Calculated properties

When Li<sub>2</sub>GaMnSe<sub>4</sub> (P2/m) (nonmagnetic calculation) is calculated with LDA (remark: doubtful: it includes the strain energy of another functional's geometry), the total energy relative to the ferromagnetically initialized calculation is 801.0 meV per Mn atom. When Ti<sub>2</sub>NbAl<sub>5</sub> (I4/mmm) is calculated with PET-OMat-S (machine-learned potential), the C44 is 98.73 GPa, the Poisson's ratio (Voigt–Reuss–Hill average) is 0.252, the speed of sound (longitudinal, polycrystalline) is 7.133 km s⁻¹, the polycrystalline shear wave velocity is 4.108 km s⁻¹ and the Θ<sub>D</sub> (elastic) is 537.9 K. When ordered In<sub>0.25</sub>Ga<sub>0.75</sub>TlSe<sub>2</sub> (P3m1) (+0.5% (0001) biaxial strain) is calculated with rev-vdW-DF2, the strain-induced change in total energy is 0.263 meV per atom and the average of the two in-plane principal stresses (tension taken as positive) is 0.341 GPa. We ran PBEsol on tetragonal zircon BiVO4 (I41/amd) and found that its cell volume per atom is 14.3 Å^3/atom. When BiVO4 (I41/amd) is measured, the volume is 14.63 Å³/atom (diffraction). When WRu<sub>6</sub>Ti<sub>5</sub> (Cmmm) (with the lattice vectors of WRu<sub>6</sub>Al<sub>5</sub>) is calculated with PET-OMat-S (machine-learned potential), the bulk elastic modulus is 286 GPa. When Fe<sub>13</sub>Ge<sub>3</sub> (Pm-3m) (+0.75% (001) biaxial strain) is calculated with PBEsol, the N(E) within ~0.4 eV of E<sub>F</sub> is 0.970 states/eV per atom, the DOS spin polarization near E<sub>F</sub> is -3.02 %, the highest spin magnetic moment among all atomic sites is 2.487 μB, the strain-induced change in total energy is 0.630 meV per atom and the average of the two in-plane principal stresses (tension taken as positive) is 1.235 GPa. We ran r2SCAN+SOC on SrAg<sub>2</sub>Se<sub>2</sub> (C2/c) and found that its CBM effective mass is 0.21 m₀. We ran PET-OMAD-S (machine-learned potential) on Au<sub>7</sub>Cu<sub>2</sub>In<sub>2</sub> (Immm) (-1.5% (001) biaxial strain) and found that its cell volume per atom is 17.1 Å^3/atom. We ran MACE-MPA-0 (machine-learned potential) on La<sub>2</sub>Pd<sub>2</sub>Ag (Cmmm) and found that its cell volume per atom is 25.1 Å^3/atom. We ran rev-vdW-DF2 on sodium hydrogen selenide (NaHSe) (Ama2) and found that its speed of sound (longitudinal, polycrystalline) is 2.466 km s⁻¹, its polycrystalline shear wave velocity is 1.277 km s⁻¹ and its Θ<sub>D</sub> (elastic) is 150.6 K. When Sr<sub>2</sub>PbTiO<sub>6</sub> (P4mm) is calculated with MACE-MPA-0 (machine-learned potential) (remark: doubtful: it relaxed to a cell whose proportions differ from the given one's by over 8%), the cell volume per atom is 15.3 Å^3/atom. When Ta<sub>6</sub>W<sub>5</sub>Al (Immm) is calculated with r2SCAN+rVV10, the N(E) within ~0.4 eV of E<sub>F</sub> is 0.655 states/eV per atom. When NpP (Fm-3m) is calculated with MACE-MPA-0 (machine-learned potential), the bulk elastic modulus is 95 GPa. When MnBi<sub>2</sub>O<sub>6</sub> (P-31m) (with the lattice vectors of MgBi<sub>2</sub>O<sub>6</sub>) is calculated with HSE06, the magnetic moment is 0.35 μ_B/atom. We ran PBEsol on Eu2STe (P4/mmm) (+3% uniaxial strain along [100], other dimensions held) and found that its avg. NN distance r<sub>NN</sub> is 3.049 Å, its shortest center-to-vertex distance in the Eu coordination polyhedron is 3.049 Å and its longest Eu–neighbour distance in the first coordination sphere is 3.089 Å. When Y<sub>3</sub>Ni<sub>4</sub>Ge<sub>4</sub> (Immm) is calculated with PBEsol, the cell volume per atom is 16.3 Å^3/atom.